Computed values

| Crystal | Symmetry | Theory | Volume [Å³/atom] | experiment |
|---|---|---|---|---|
| titanium monoselenide | Pnma | DFT-PBE | 18 | volume = 17.56 Å³/atom (diffraction) |